Calculations on Au<sub>2</sub>Ni<sub>5</sub> [C2/m] ((001) biaxial strain, ε = -3%) with GGA-PBE yield a density of electronic states g(E) within roughly 0.2 eV on either side of the Fermi level of 1.584 states/eV per atom, a spin polarization near E<sub>F</sub> of -75.57 %, a maximum local spin moment of 0.544 μ_B, a strain energy E<sub>s</sub> of 14.80 meV atom⁻¹ and an average in-plane stress (σ<sub>xx</sub> + σ<sub>yy</sub>)/2 (tensile > 0) of -6.139 GPa.

Calculations on CSi<sub>2</sub> [P-3m1] with GGA-PBE yield a density of electronic states g(E) within roughly 0.2 eV on either side of the Fermi level of 0.215 states/eV per atom.

With r2SCAN meta-GGA, we obtain for TiIn [Pm-3m] (on the lattice of HfIn) a density of electronic states g(E) within roughly 0.2 eV on either side of the Fermi level of 1.061 states/eV per atom, a spin polarization near E<sub>F</sub> of 50.86 % and a maximum local spin moment of 0.894 μ_B.

With GGA-PBE, we obtain for CuAgO<sub>2</sub> [C2/m] ((001) biaxial strain, ε = -1%) a density of electronic states g(E) within roughly 0.2 eV on either side of the Fermi level of 0.305 states/eV per atom, an average band velocity magnitude at E<sub>F</sub> of 1.933 10⁵ m/s and a strain energy E<sub>s</sub> of 1.280 meV atom⁻¹.

With DFT-LDA, we obtain for CoFeLa<sub>2</sub>Si<sub>2</sub> [P-4m2] a density of electronic states g(E) within roughly 0.2 eV on either side of the Fermi level of 0.544 states/eV per atom.

With r2SCAN meta-GGA, we obtain for Ga<sub>3</sub>InN<sub>3</sub>Sb [P3m1] ((0001) biaxial strain, ε = -0.8%) a density of electronic states g(E) within roughly 0.2 eV on either side of the Fermi level of 0.118 states/eV per atom.

Calculations on HfB<sub>2</sub> [P6/mmm] (keeping the NbB<sub>2</sub> lattice) with RPBE yield a density of electronic states g(E) within roughly 0.2 eV on either side of the Fermi level of 0.093 states/eV per atom.

Calculations on Hf2WMoN4 [C2/m] (at 1.5 GPa) with GGA-PBEsol yield a density of electronic states g(E) within roughly 0.2 eV on either side of the Fermi level of 0.241 states/eV per atom.

With GGA-PBE, we obtain for ordered Zr<sub>0.5</sub>Ti<sub>0.5</sub>Ge [Pmn2<sub>1</sub>] (keeping the ZrTiSi<sub>2</sub> lattice) a density of electronic states g(E) within roughly 0.2 eV on either side of the Fermi level of 0.268 states/eV per atom.

Calculations on ordered Ni<sub>3</sub>Ge<sub>0.5</sub>Si<sub>0.5</sub> [P4/mmm] ((001) biaxial strain, ε = -3.6%) with r2SCAN meta-GGA (remark: doubtful) yield a density of electronic states g(E) within roughly 0.2 eV on either side of the Fermi level of 0.399 states/eV per atom.

With GGA-PBEsol, we obtain for Au$_2$Ge$_2$Nd [I4/mmm, #139] a density of electronic states g(E) within roughly 0.2 eV on either side of the Fermi level of 1.322 states/eV per atom, a spin polarization near E<sub>F</sub> of 77.56 % and a maximum local spin moment of 3.126 μ_B.

Calculations on Pd [Fm-3m] with r2SCAN meta-GGA yield a density of electronic states g(E) within roughly 0.2 eV on either side of the Fermi level of 2.077 states/eV per atom, an average band velocity magnitude at E<sub>F</sub> of 2.879 10⁵ m/s, a free-carrier plasma energy averaged over all directions of 7.285 eV and a directionally averaged resistivity–mean free path product of 4.469 10⁻¹⁶ Ω m². In the lab, Pd (Fm-3m) shows a plasma energy of 6.5 eV (crystalline, Drude fit).

Calculations on IrRu [P4/mmm] (+2.25% shear, axes [001] and [110]) with GGA-PBE yield a density of electronic states g(E) within roughly 0.2 eV on either side of the Fermi level of 0.941 states/eV per atom, an average band velocity magnitude at E<sub>F</sub> of 6.655 10⁵ m/s, a strain energy E<sub>s</sub> of 6.088 meV atom⁻¹ and a shear stress of 6.106 GPa.

Calculations on Ni<sub>3</sub>PdSi<sub>4</sub> [Pm] with WC yield a density of electronic states g(E) within roughly 0.2 eV on either side of the Fermi level of 0.260 states/eV per atom.

With GGA-PBE, we obtain for B19′ TiNi ((010) biaxial strain, ε = -1.5%) a density of electronic states g(E) within roughly 0.2 eV on either side of the Fermi level of 0.736 states/eV per atom, an average band velocity magnitude at E<sub>F</sub> of 1.941 10⁵ m/s, a strain energy E<sub>s</sub> of 3.454 meV atom⁻¹ and an average in-plane stress (σ<sub>xx</sub> + σ<sub>yy</sub>)/2 (tensile > 0) of -2.832 GPa.

With revTPSS, we obtain for rock salt HfN [Fm-3m] a density of electronic states g(E) within roughly 0.2 eV on either side of the Fermi level of 0.303 states/eV per atom, an average band velocity magnitude at E<sub>F</sub> of 10.91 10⁵ m/s, a modulus of rigidity (Hill average) of 163.8 GPa, a Young's modulus (Voigt–Reuss–Hill average) of 412.4 GPa, an elastic stiffness constant C<sub>11</sub> of 642.3 GPa and an elastic stiffness constant C<sub>12</sub> of 105.7 GPa. In experiments on HfN (Fm-3m), the shear modulus is 141 GPa (isotropic average), the Young's modulus is 420 GPa (ceramic, 298 K, stoichiometric, porosity unknown), the C11 is 679 GPa (rock salt) and the C12 is 119 GPa (295 K, neutron scattering).

With GGA-PBEsol, we obtain for cubic perovskite MoCaO<sub>3</sub> (at 12 GPa) a density of electronic states g(E) within roughly 0.2 eV on either side of the Fermi level of 0.321 states/eV per atom.

With DFT-LDA, we obtain for Ru<sub>2</sub>NbMo [P4/mmm] a density of electronic states g(E) within roughly 0.2 eV on either side of the Fermi level of 1.135 states/eV per atom and an average band velocity magnitude at E<sub>F</sub> of 5.143 10⁵ m/s.

Calculations on PdRuGeSi [P2<sub>1</sub>] with BLYP yield a density of electronic states g(E) within roughly 0.2 eV on either side of the Fermi level of 0.172 states/eV per atom.

Calculations on Ca2PbSn5 [Pmmm] with GGA-PBEsol yield a density of electronic states g(E) within roughly 0.2 eV on either side of the Fermi level of 0.367 states/eV per atom.

Calculations on NiAl [R-3m] with MS2 yield a density of electronic states g(E) within roughly 0.2 eV on either side of the Fermi level of 0.394 states/eV per atom.

Calculations on SbGaSe<sub>2</sub>Te [Cm] (-1.5% biaxial strain parallel to (100), zero out-of-plane strain) with vdW-DF-cx yield a density of electronic states g(E) within roughly 0.2 eV on either side of the Fermi level of 0.317 states/eV per atom.

With GGA-PBEsol, we obtain for PdHfTe<sub>2</sub>S<sub>2</sub> [P2/m] a density of electronic states g(E) within roughly 0.2 eV on either side of the Fermi level of 0.277 states/eV per atom.

With GGA-PBEsol, we obtain for CdPb3Te4 [Pm-3m] (remark: doubtful: the k-mesh, or the interpolation on it, may be too coarse) a density of electronic states g(E) within roughly 0.2 eV on either side of the Fermi level of 0.087 states/eV per atom.